## HfZr2Ta3N6 [Pmm2, No. 25]
r²SCAN+SOC results
theoretical energy gap: 0.00 eV

## ordered AlSb0.25As0.75 [P-43m, No. 215], (001) plane strained biaxially by +2.25%
PBE0 results
theoretical energy gap: 1.94 eV

## caesium copper trichloride (CsCuCl3) [C2221, No. 20], (001) plane strained biaxially by +0.5%
DFT-HSE06 results
theoretical energy gap: 0.72 eV
measured: CsCuCl3 (perovskite): optical gap = 2.2 eV (film, direct, UV-Vis Tauc plot)

## tetragonal lanthanum oxide chloride, (001) plane strained biaxially by -1.5%
HSE06@PBE results
theoretical energy gap: 6.24 eV

## Ba2ScNbO6 [P4/mmm], at 7.5 GPa
DFT-r2SCAN results
theoretical energy gap: 0.89 eV

## L12 AuCu3 [Pm-3m], +0.75% shear strain between [110] and [001]
DFT-PBEsol results
theoretical energy gap: 0.00 eV
measured: unstrained AuCu3 (Pm-3m): band gap = 0 eV (a metal, no gap)

## ordered Ge0.25Si0.75 [R3m, No. 160], (0001) plane strained biaxially by +4.5%
HSE06@PBE results
remark: doubtful: a single step from semilocal orbitals may not be sound here
theoretical energy gap: 0.32 eV

## MgZrN2 [Ima2, No. 46]
DFT-PBEsol results
theoretical energy gap: 0.33 eV

## Pb2TiZrO6 [P4/mmm, No. 123]
BLYP results
theoretical energy gap: 2.33 eV

## LaCeH6 [R-3m, No. 166]
DFT-PBEsol results
theoretical energy gap: 0.00 eV

## strontium lanthanum gallate (SrLaGaO4) [I4mm, No. 107], (100) plane strained biaxially by -1%
HSE06@PBE results
theoretical energy gap: 5.22 eV

## Ge2SiN4 [P21/m], +2% uniaxial strain along [100], other dimensions held
HSE06@PBE results
theoretical energy gap: 4.02 eV

## germanium(II) selenide (GeSe) [P63mc, No. 186]
HSEsol results
theoretical energy gap: 1.25 eV
measured: GeSe (orthorhombic, Pnma): band gap = 1.16 eV

## thorium oxide selenide (ThOSe) [P4/nmm, No. 129]
DFT-PBEsol results
theoretical energy gap: 0.58 eV
measured: band gap = 1.65 eV (single crystal, single-crystal optical absorption)

## HfZr2TiO8 [C222, No. 21], (001) plane strained biaxially by +1%
DFT-PBEsol results
theoretical energy gap: 3.02 eV

## ordered In0.5Ga0.5N [P3m1, No. 156], +2.4% uniaxial deformation along [0001]
MS2 results
theoretical energy gap: 0.18 eV
measured: In0.5Ga0.5N (alloy, wurtzite, P63mc): band gap = 1.75 eV (film, 295 K, optical absorption)

## cubic perovskite potassium trifluoronickelate [Pm-3m, No. 221], (001) plane strained biaxially by -3%
DFT-PBE results
theoretical energy gap: 1.40 eV
measured: unstrained KNiF3 (cubic perovskite, Pm-3m): band gap = 6.2 eV (approximate value)

## ordered Ga0.5Al0.5N [P3m1, No. 156]
HSE06@PBE results
theoretical energy gap: 3.72 eV

## ordered Hf0.75Zr0.25O2 [Amm2, No. 38], (001) plane strained biaxially by +1.6%
DFT-PBE results
theoretical energy gap: 4.09 eV

## Cd2LiGe [F-43m, No. 216], 4.5 GPa
DFT-PBE results
theoretical energy gap: 0.00 eV

## antimonic oxide (Sb2O5) [P21/c, No. 14]
HSE06@PBE results
theoretical energy gap: 1.89 eV
measured: Sb2O5 (phase not stated): band gap = 3.0 eV (anodic passive film on the metal)

## TiSnSe4 [P3m1, No. 156]
B3PW91 results
remark: doubtful: the step to a band edge, which was taken from another method's bands, may not hold here
theoretical energy gap: 0.92 eV

## α-rhombohedral elemental boron, -0.75% uniaxial deformation along [1-100]
HSE06@PBE results
theoretical energy gap: 2.01 eV
measured: unstrained B (phase not stated): band gap = 1.55 eV (298 K)

## CdGe2SnO5 [P3m1, No. 156], in the unit cell of MgGe2SnO5
DFT-HSE06 results
theoretical energy gap: 0.00 eV

## rock-salt calcium monoselenide [Fm-3m, No. 225]
HSE06@PBE results
theoretical energy gap: 3.07 eV
measured: band gap = 3.85 eV

## HfZrTi2O8 [Pmm2, No. 25]
HSEsol results
theoretical energy gap: 3.76 eV

## PbSb2O6-type CaSb2O6 [P-31m], +0.75% uniaxial strain along [1-100]
HSE06@PBE results
theoretical energy gap: 4.59 eV
measured: unstrained CaSb2O6 (layered structure, P-31m): band gap = 3.6 eV

## Ag3Sb [P-6m2], -1% biaxial strain in the (0001) plane
DFT-PBE results
theoretical energy gap: 0.00 eV
measured: unstrained Ag3Sb (phase not stated): band gap = 0 eV (metallic, no gap)

## ordered AlP0.5As0.5 [R3m, No. 160]
HSE06@PBE results
theoretical energy gap: 2.10 eV

## ordered Mg0.75Zn0.25O [P3m1, No. 156]
GW (G0W0@PBEsol) results
theoretical energy gap: 3.92 eV

## WS2, sheet, +3% uniaxial strain along a shortest lattice vector
PBE0@PBE results
theoretical energy gap: 2.74 eV

## InGaAl2N4 [I-42m, No. 121]
PBE0@PBE results
theoretical energy gap: 3.56 eV